When Ta2Pt9Ni (P4/mmm, No. 123) is calculated with PBEsol (remark: without LO-TO splitting), the top optical phonon is 191 cm-1.
When As4Te2S (R-3m, No. 166) is calculated with HSE06+D3(BJ), the energy of formation is -0.02 eV/atom.
We ran HSE06 on Pd6MnNiS8 (P2/m, No. 10) (under uniaxial strain of +1% in the [100] direction, other dimensions fixed) and found that its net moment is 0.30 μB/atom.
We ran MACE-MPA-0 (machine-learned potential) on Li7Pt2 (P-31m, No. 162) and found that its bulk modulus is 37 GPa.
When KLuTe4 (P4/nbm, No. 125) is calculated with PBEsol, the energy of formation is -0.87 eV/atom.
When stannite Cu2ZnGeSe4 (I-42m) (+1% uniaxial strain along [110]) is calculated with HISS+SOC, the calculated smallest direct gap is 1.292 eV, the energy relative to the unstrained cell is 0.596 meV/atom and the uniaxial stress, positive in tension is 0.879 GPa. As measured, unstrained Cu2ZnGeSe4 (I-4) has a band gap of 1.38 eV (powder, diffuse reflectance).
When CaCrBr6 (R-3, No. 148) is calculated with HSE12s, the volume is 29.1 Å³/atom.
When defect chalcopyrite mercury indium selenide is calculated with r2SCAN, the volume is 29.4 Å³/atom. In experiments on it, the volume is 28.00 Å³/atom (diffraction).
We ran PBEsol on CuV3O8 (C2/m) (+0.5% biaxial strain in the (010) plane) (remark: doubtful: the result may have an error that comes from the set-up or the analysis) and found that its net moment is 0.00 μB/atom.
We ran HSE06 on SnPbCd2Br4I4 (P-1, No. 2) and found that its calculated smallest direct gap is 3.241 eV and its hole mass (harmonic mean over directions) is 1.089 m_e.
When Co2PdFe4 (I4mm, No. 107) (biaxially strained by +1.6% in the (110) plane) is calculated with PBEsol, the volume is 11.8 Å³/atom.
We ran r2SCAN on zinc-blende manganese mononitride and found that its volume is 9.5 Å³/atom.
When InGa6As5P2 (Imm2, No. 44) is calculated with PET-MAD-S 1.6 (machine-learned potential), the shear modulus (Hill average) is 40.24 GPa, the Young's modulus (Hill average) is 100.1 GPa, the Poisson's ratio (Hill average) is 0.244, the Vickers hardness (empirical estimate) is 6.076 GPa, the longitudinal speed of sound in a polycrystal is 4.854 km/s and the transverse speed of sound in a polycrystal is 2.825 km/s.
When D019 Ti3In (P63/mmc) (+0.5% uniaxial strain along [1-100]) is calculated with PBEsol, the density of states within about 0.2 eV of the Fermi level is 0.992 states/eV per atom, the energy relative to the unstrained cell is 0.015 meV/atom and the uniaxial stress, positive in tension is 0.640 GPa.
We ran AM05 on Na2Pt3O4 (Immm) and found that its hole mass (harmonic mean over directions) is 0.433 m_e.
We ran LAK on CuIn3 (P63/mmc) (remark: doubtful: it includes the strain energy of another functional's geometry) and found that its energy of formation is 0.17 eV/atom.
We ran PET-OMat-S (machine-learned potential) on Y2RuCo3 (R-3m) and found that its energy of formation is -0.21 eV/atom.
We ran r2SCAN on CsInCdCl6 (P312, No. 149) and found that its density is 3.113 g/cm³, its mean distance to the nearest neighbour is 2.654 Å, its lattice constant a is 6.717 Å, its lattice constant c is 7.820 Å and its mean distance from the In site to its 6 nearest neighbours is 2.538 Å.
We ran rev-vdW-DF2 on MoSn2S5Se (P3m1, No. 156) and found that its energy of formation is -0.48 eV/atom.
When Mg3NbAu4 (P4/mmm, No. 123) is calculated with HSE06 (remark: without LO-TO splitting), the top optical phonon is 261 cm-1.
We ran r2SCAN+rVV10 on Si2H2Cl4 (P21/c, No. 14) (under 4 GPa pressure) and found that its volume is 18.1 Å³/atom.
When CdRh2Se4 (C2/m, No. 12) is calculated with r2SCAN, the energy of formation is -0.50 eV/atom.
When C12H8O4S4 (C2221) (-1.2% biaxial strain in the (001) plane) is calculated with SevenNet-l3i5+D3(BJ) (machine-learned potential), the volume is 10.4 Å³/atom. In experiments on unstrained C12H8O4S4 (C2221), the volume is 11.22 Å³/atom (293 K, diffraction).
When Cu2AuSn (P4/mmm, No. 123) is calculated with PBEsol (remark: doubtful), the mean Fermi velocity is 10.64 10⁵ m/s.
We ran PBEsol on VCoFe (P4/nmm, No. 129) and found that its density of states within about 0.2 eV of the Fermi level is 1.019 states/eV per atom, its spin polarisation near the Fermi level is -35.21 %, its largest spin moment on one atom is 1.974 μB, its magnetocrystalline anisotropy (positive for an easy axis) is -0.006 meV/atom, its magnetocrystalline anisotropy per volume (positive for an easy axis) is -0.086 MJ/m³ and its orbital moment of the most magnetic element is 0.032 μB.
We ran HSE06 on AsNO (Cc, No. 9) (in the PNO lattice) and found that its elastic Debye temperature is 329.5 K.
When HfSn3SSe7 (P3m1) is calculated with r2SCAN+D3(BJ), the energy of formation is -0.73 eV/atom.
We ran HSE06+D3(BJ) on Y2CI2 (P-3m1) and found that its calculated smallest direct gap is 1.566 eV.
When Ca4Ni4Si3Ge (R3) is calculated with LDA, the density of states within about 0.4 eV of the Fermi level is 0.397 states/eV per atom.
We ran r2SCAN+D3(BJ) on SnTe2 (P63mc) and found that its volume is 31.7 Å³/atom.
When AgIn2F7 (R-3m, No. 166) is calculated with vdW-DF-cx, the volume is 13.7 Å³/atom.
We ran RPA@r2SCAN on KCoO2 (P63/mmc) (remark: doubtful: it includes the strain energy of another functional's geometry) and found that its energy of formation is -1.36 eV/atom.